Q: What does optB88-vdW give for Co3NiMn4 [Im-3m] (remark: doubtful: it includes the strain energy of another functional's geometry)?
A: The formation energy from the elements is -0.02 eV per atom.

Q: What does r2SCAN give for tetragonal TiLuGe [P4/nmm, No. 129]?
A: The ρ(300 K) is 42.0 uOhm cm.

Q: What does r2SCAN give for orthorhombic Cu3Ni [Cmmm, No. 65]?
A: The ρ(300 K) is 2.9 uOhm cm.
As measured, Cu0.75Ni0.25 (alloy, Fm-3m) has a resistivity of 30.6 μΩ cm (polycrystal, 293 K, annealed, nominal composition).

Q: What does LDA give for fluorite-type Sn2Pt?
A: The elastic modulus C44 is 24.19 GPa, the ν (Hill average) is 0.388, the speed of sound (longitudinal, polycrystalline) is 3.734 km s⁻¹, the aggregate shear-wave velocity V_S is 1.600 km s⁻¹ and the elastic Debye temperature θ_D is 192.0 K.

Q: What does PET-OMat-S (machine-learned potential) give for tetragonal Nb2HfO4 [I41/amd, No. 141] (remark: doubtful: this method may have relaxed the cell to another structure than the given one)?
A: The mean atomic volume is 11.6 Å3/atom.

Q: What does r2SCAN give for Mg2NiPd [Fm-3m]?
A: The compression modulus is 102 GPa.

Task: estimate the WC result for BaTiN2 [P4/nmm].
Answer: mean atomic volume 15.7 Å3/atom

Q: What does MACE-MPA-0+D3(BJ) (machine-learned potential) give for chalcopyrite silver aluminium telluride (-0.8% biaxial strain in the (110) plane)?
A: The energy relative to the unstrained structure is 0.805 meV per atom and the half-trace of the in-plane stress tensor (compression negative) is -0.535 GPa.

Q: What does BLYP give for tetragonal dilithium peroxide [P42/mnm, No. 136] (+1.6% uniaxial strain along [100], other dimensions held)?
A: The calculated minimum direct energy gap is 3.333 eV.
Measurements on unstrained LiO (P63/mmc) find an optical gap of 3.0 eV (powder, 295 K, UV/Vis diffuse reflectance).

Q: What does HISS give for cubic boron monoarsenide [F-43m, No. 216] (-1.5% uniaxial strain along [001])?
A: The calculated bandgap is 1.84 eV.
In the lab, unstrained BAs (F-43m) shows a band gap of 1.8 eV (approximate value).

Task: estimate the PET-OMat-S (machine-learned potential) result for tetragonal Ag3La2Ba [P4/mmm, No. 123].
Answer: shear modulus (VRH average) 15.08 GPa, isotropic Young's modulus in the Voigt–Reuss–Hill (VRH) scheme 39.70 GPa, elastic modulus C11 57.29 GPa, elastic modulus C12 23.81 GPa, elastic modulus C13 26.96 GPa and elastic modulus C33 54.91 GPa

Q: What does PBEsol give for triclinic GaB4AsP3Sb [P1, No. 1]?
A: The compression modulus is 129 GPa.

Task: estimate the AM05 result for rhombohedral Al4Pt2Co [R-3m, No. 166].
Answer: calculated bandgap 0.00 eV

Q: What does r2SCAN give for monoclinic GaIn2Y6P3 [C2/m, No. 12] (+0.5% biaxial strain in the (010) plane)?
A: The longest Y bond length in the first coordination shell is 3.208 Å and the strain along the (010) plane normal is -0.334 %.

Q: What does r2SCAN give for Be2SnSiP4 [I-4]?
A: The static dielectric constant is 11.0.

Task: estimate the HSE06 result for Cu2SnTe3 [Imm2] (+3% biaxial strain in the (010) plane) (remark: doubtful).
Answer: calculated bandgap 0.21 eV